compound	symmetry	system	theory	result	experiment
CeNi2Al5	#71	-	r2SCAN	bulk modulus 100 GPa	-
Mg4In2N	#141	-	r2SCAN	energy of the cheapest swap of two unlike atoms 1.78 eV	-
CaMg40Zn7N32	#44	-	r2SCANh	density 3.26 g/cm³; energy above competing phases 119 meV/atom	-
CdBeSe2	#33	(210) slab	r2SCAN+rVV10	surface energy 0.52 J/m²	-
PtCr2O8	#12	-	r2SCAN+rVV10	density 5.14 g/cm³; energy above competing phases 27 meV/atom; cohesive energy 4.70 eV/atom	-
Pr2C2S	C2/c	-	r2SCAN+rVV10	volume 19.8 Å³ per atom	-
hexagonal cadmium(II) telluride	#186	-	HSE06+D3	volume 33.5 Å³ per atom	CdTe (F-43m): volume = 34.01 Å³/atom (diffraction)
orthorhombic silver indium disulfide	-	-	r2SCAN	energy of the cheapest swap of two unlike atoms 1.18 eV	-